Simulation summary

Crystal	Symmetry	System	measured	Theory	Remark	Result
In6PAs5	R3	-	-	PET-MAD-S 1.6 (machine-learned potential)	-	shear modulus (Hill average) 26.64 GPa; Young's modulus (Hill average) 69.25 GPa; elastic constant C11 95.32 GPa; elastic constant C12 43.47 GPa; elastic constant C13 31.71 GPa; elastic constant C33 114.2 GPa
Sr2CoGe	R3m	-	-	GGA-PBEsol	doubtful: differences from other cells or methods may come from unequal k-meshes, smearings or other settings	shear modulus (Hill average) 9.49 GPa; Young's modulus (Hill average) 25.50 GPa; elastic constant C11 64.16 GPa; elastic constant C12 32.24 GPa; elastic constant C13 8.23 GPa; elastic constant C33 37.36 GPa
CuInSe2	Ima2	Ima2-ordered	CuInSe2 (I-42d): shear modulus = 21.81 GPa (polycrystal, 295 K, from pulse-echo speeds of sound), Poisson's ratio = 0.35 (polycrystal, 295 K, from pulse-echo speeds of sound), longitudinal speed of sound = 4.143 km/s (polycrystal, 295 K, ultrasonic pulse-echo); CuInSe2 (chalcopyrite, I-42d): Young's modulus = 68.8 GPa (ultrasound)	GGA-PBEsol	-	shear modulus (Hill average) 21.38 GPa; Young's modulus (Hill average) 57.47 GPa; highest zone-centre vibration of the computed cell 223.1 cm⁻¹; energy relative to the P-4m2 order 24.89 meV/atom; Poisson's ratio (Hill average) 0.344; longitudinal speed of sound in a polycrystal 3.932 km/s
Ni4Cu3	I4/mmm	-	-	MACE-MPA-0 (machine-learned potential)	-	shear modulus (Hill average) 71.13 GPa; Young's modulus (Hill average) 186.7 GPa; elastic constant C11 293.9 GPa; elastic constant C12 60.41 GPa; elastic constant C13 136.4 GPa; elastic constant C33 240.1 GPa
TaPt2Cu	P4/mmm	-	-	PET-OMat-S (machine-learned potential)	-	shear modulus (Hill average) 74.33 GPa; Young's modulus (Hill average) 197.8 GPa; elastic constant C11 304.1 GPa; elastic constant C12 120.5 GPa; elastic constant C13 166.2 GPa; elastic constant C33 240.9 GPa
Sr2SnSb2	Cmc2_1	-	-	r²SCAN	-	shear modulus (Hill average) 14.60 GPa; Young's modulus (Hill average) 38.28 GPa; Poisson's ratio (Hill average) 0.311; longitudinal speed of sound in a polycrystal 3.228 km/s; transverse speed of sound in a polycrystal 1.690 km/s
BaSrScFeO6	F-43m	on the lattice of BaSrScTiO6	-	HSE	-	shear modulus (Hill average) 63.24 GPa; Young's modulus (Hill average) 159.9 GPa; elastic constant C11 200.4 GPa; elastic constant C12 69.45 GPa; elastic constant C44 61.80 GPa; largest spin moment on one atom 2.885 μB
Mn4GaGe3	R3	-	-	MACE-MPA-0 (machine-learned potential)	-	shear modulus (Hill average) 69.26 GPa; Young's modulus (Hill average) 171.9 GPa; elastic constant C11 203.6 GPa; elastic constant C12 65.23 GPa; elastic constant C13 66.71 GPa; elastic constant C33 192.8 GPa
SrCaMgPAs	Cmc2_1	-	-	GGA-PBEsol	-	shear modulus (Hill average) 30.08 GPa; Young's modulus (Hill average) 74.15 GPa; Poisson's ratio (Hill average) 0.233; longitudinal speed of sound in a polycrystal 5.052 km/s; transverse speed of sound in a polycrystal 2.982 km/s
In3Al3As2Sb4	P3m1	-	-	GGA-PBEsol	-	shear modulus (Hill average) 25.03 GPa; Young's modulus (Hill average) 64.68 GPa; elastic constant C11 87.81 GPa; elastic constant C12 38.70 GPa; elastic constant C13 27.37 GPa; elastic constant C33 104.6 GPa
BaCaAu2As2	P-3m1	-	-	PET-OMat-S (machine-learned potential)	-	shear modulus (Hill average) 28.81 GPa; Young's modulus (Hill average) 74.00 GPa; elastic constant C11 126.7 GPa; elastic constant C12 52.53 GPa; elastic constant C13 30.55 GPa; elastic constant C33 67.84 GPa
CrMoN2	P-3m1	-	-	PET-OMat-S (machine-learned potential)	-	shear modulus (Hill average) 184.6 GPa; Young's modulus (Hill average) 451.0 GPa; elastic constant C11 412.4 GPa; elastic constant C12 100.4 GPa; elastic constant C13 222.6 GPa; elastic constant C33 654.7 GPa
ordered YIn0.5Al0.5N2	C2/m	-	-	PET-OMat-S+D3(BJ) (machine-learned potential)	-	shear modulus (Hill average) 88.35 GPa; Young's modulus (Hill average) 226.5 GPa; Poisson's ratio (Hill average) 0.282; longitudinal speed of sound in a polycrystal 6.796 km/s; transverse speed of sound in a polycrystal 3.746 km/s; elastic Debye temperature 537.2 K
Y3CuO6	P-1	-	-	r²SCAN	-	shear modulus (Hill average) 68.35 GPa; Young's modulus (Hill average) 178.2 GPa; Poisson's ratio (Hill average) 0.304; longitudinal speed of sound in a polycrystal 6.638 km/s; transverse speed of sound in a polycrystal 3.525 km/s
RhCo6Al	P-6m2	-	-	PET-OMat-S (machine-learned potential)	-	shear modulus (Hill average) 73.49 GPa; Young's modulus (Hill average) 178.9 GPa; elastic constant C11 205.7 GPa; elastic constant C12 81.46 GPa; elastic constant C13 25.36 GPa; elastic constant C33 274.0 GPa
HfSeH2	R3m	-	-	vdW-DF2	-	shear modulus (Hill average) 56.88 GPa; Young's modulus (Hill average) 142.1 GPa; elastic constant C11 197.7 GPa; elastic constant C12 70.04 GPa; elastic constant C13 35.27 GPa
CsGeO6Br	P312	in the CsGeO6I lattice	-	MACE-MPA-0 (machine-learned potential)	-	shear modulus (Hill average) 13.26 GPa; Young's modulus (Hill average) 34.95 GPa; elastic constant C11 94.25 GPa; elastic constant C12 45.24 GPa; elastic constant C13 3.47 GPa; elastic constant C33 39.73 GPa
RuWO5	Amm2	-	-	PET-OMat-S (machine-learned potential)	-	shear modulus (Hill average) 86.39 GPa; Young's modulus (Hill average) 224.5 GPa; Poisson's ratio (Hill average) 0.299; longitudinal speed of sound in a polycrystal 6.828 km/s; transverse speed of sound in a polycrystal 3.655 km/s; elastic Debye temperature 511.8 K
Li2HgSiSSe3	Cm	-	-	PET-MAD-S 1.6 (machine-learned potential)	-	shear modulus (Hill average) 18.09 GPa; Young's modulus (Hill average) 46.92 GPa; Poisson's ratio (Hill average) 0.297; longitudinal speed of sound in a polycrystal 3.695 km/s; transverse speed of sound in a polycrystal 1.986 km/s; elastic Debye temperature 231.6 K
1T-TiS2	-	-	-	r2SCAN+D3(BJ)	-	shear modulus (Hill average) 32.21 GPa; Young's modulus (Hill average) 77.67 GPa; elastic constant C11 157.0 GPa; elastic constant C12 31.39 GPa; elastic constant C13 10.77 GPa; elastic constant C33 47.15 GPa
Ti4AuAsC2	P-6m2	-	-	MACE-MPA-0 (machine-learned potential)	-	shear modulus (Hill average) 55.08 GPa; Young's modulus (Hill average) 146.4 GPa; elastic constant C11 253.4 GPa; elastic constant C12 110.5 GPa; elastic constant C13 108.3 GPa; elastic constant C33 159.0 GPa
Rb2SeBr6	Fm-3m	in the Rb2SeCl6 lattice	-	r²SCAN	-	shear modulus (Hill average) 16.28 GPa; Young's modulus (Hill average) 42.73 GPa; elastic constant C11 51.85 GPa; elastic constant C12 31.12 GPa; elastic constant C44 22.03 GPa
Al2B6N5P3	P3m1	-	-	GGA-PBEsol	-	shear modulus (Hill average) 137.6 GPa; Young's modulus (Hill average) 339.0 GPa; elastic constant C11 385.2 GPa; elastic constant C12 130.0 GPa; elastic constant C13 74.49 GPa; elastic constant C33 582.2 GPa
Pb2LaBiO6	C2/m	on the lattice of Ba2LaBiO6	-	r²SCAN	-	shear modulus (Hill average) 26.28 GPa; Young's modulus (Hill average) 69.67 GPa; Poisson's ratio (Hill average) 0.326; longitudinal speed of sound in a polycrystal 3.488 km/s; transverse speed of sound in a polycrystal 1.774 km/s